DFT results

Within HSE06 hybrid DFT, PdNiAuIn (space group Pmmm) (-1% biaxial strain in the (001) plane) is found to have a volume of 15.4 Å³ per atom.

Within HSE06 hybrid DFT, K2CdGeCl6 (space group R3) is found to have a density of 2.824 g/cm³, a mean distance to the nearest neighbour of 2.724 Å, a lattice constant a of 7.354 Å, a lattice constant c of 17.93 Å and a mean distance from the Cd site to its 3 nearest neighbours of 2.610 Å.

Hg3ZnSe2Te2 (space group R3m) was studied in PET-MAD-S 1.6 (machine-learned potential), where its bulk modulus equals 44 GPa.

Within HSE06 hybrid DFT, ErInCu4 (space group F-43m) (on the lattice of ErAuCu4) is found to have a density of states within about 0.2 eV of the Fermi level of 1.256 states/eV per atom, a spin polarisation near the Fermi level of -95.59 % and a largest spin moment on one atom of 2.872 μB.

intermetallic Ti3GaAl2 (space group Cmmm) was studied in HSE06 hybrid DFT (remark: without LO-TO splitting), where its top optical phonon equals 331 cm⁻¹.

Within DFT-LDA, calcium magnesium arsenide (CaMg5As4) (space group P-3m1) (ε_biax = -4.5% in the (10-10) plane, all other strains zero) is found to have an energy relative to the unstrained cell of 40.49 meV/atom and a mean in-plane stress, positive in tension of -7.467 GPa.

KAlPH (space group P63mc) was studied in r2SCAN meta-GGA, where its mean electron mass equals 0.42 electron masses.

Measurements on ZnAs (Pbca) find a thermal conductivity of 2 W/(m K) (295 K, total conductivity measured at 2-400 K). ZnAs (space group Pbca) was studied in PET-OMat-S (machine-learned potential), where its mean lattice thermal conductivity at 300 K equals 2.557 W/(m K) and its mean lattice thermal conductivity at 300 K with a single isotope of each element equals 2.566 W/(m K).

Within MACE-MPA-0 (machine-learned potential), rubidium copper vanadium sulfide (RbCu2VS4) (space group Ama2) (applied [100]–[010] shear of +2.25%) (remark: without LO-TO splitting) is found to have a top optical phonon of 438 cm⁻¹.

Pd10ZnAg (space group C2/m) was studied in HISS, where its density of states within about 0.4 eV of the Fermi level equals 0.688 states/eV per atom.

YLuRu4Ge2Si2 (space group Amm2) was studied in HISS+SOC, where its calculated band gap equals 0.00 eV.

CO2 (space group R-3m) (under 6 GPa pressure) was studied in rVV10, where its calculated smallest direct gap equals 7.078 eV.